Computed values

At the DFT (LDA) level, AlVO4 (aluminum orthovanadate) (No. 13) shows a volume of 8.9 Å³/atom.
According to DFT (LDA), In2AlBAs4 (Amm2) (+0.75% biaxial strain in the (001) plane) has a volume of 22.4 Å³/atom.
At the SevenNet-0 (machine-learned potential) level, La2YScO6 (P1) shows a volume of 15.9 Å³/atom.
At the PET-OMAD-S+D3(BJ) (machine-learned potential) level, MoCl6 (No. 162) (P = 0.5 GPa) shows a volume of 21.9 Å³/atom.
At the DFT-PBEsol level, La2Rh (R-3m) (-0.8% biaxial strain in the (0001) plane) (remark: doubtful: it relaxed to a cell whose proportions differ from the given one's by over 8%) shows a volume of 29.5 Å³/atom.
At the DFT-r2SCAN level, YScAu2Ge2 (No. 156) shows a volume of 19.8 Å³/atom.
At the MACE-MPA-0+D3(BJ) (machine-learned potential) level, PdF4 (palladium tetrafluoride) (No. 43) shows a volume of 13.5 Å³/atom. As measured, it has a volume of 12.57 Å³/atom (diffraction).
According to MACE-MPA-0 (machine-learned potential), CaMg2Ni2 (No. 139) has a volume of 19.4 Å³/atom.
At the DFT (LDA) level, AuScS2 (No. 166) shows a volume of 21.3 Å³/atom.
According to N12, LaPd2Al (Pmmn) has a volume of 20.5 Å³/atom.
At the GFN1-xTB (tight binding) level, Ga4NP3 (Pmm2) shows a volume of 20.0 Å³/atom.
At the DFT-r2SCAN level, La2Ag2SiGa (P3m1) shows a volume of 24.3 Å³/atom.
At the DFT-PBEsol level, InGaAl2N4 (No. 166) shows a volume of 9.6 Å³/atom.
According to r2SCAN+D4+SOC, Ca4AsP11 (P1) has a volume of 21.9 Å³/atom.
According to rVV10, AlTe (Fm-3m) has a volume of 26.3 Å³/atom.
According to DFT-PBEsol, Cs2AgAuTiS4 (No. 21) has a volume of 26.4 Å³/atom.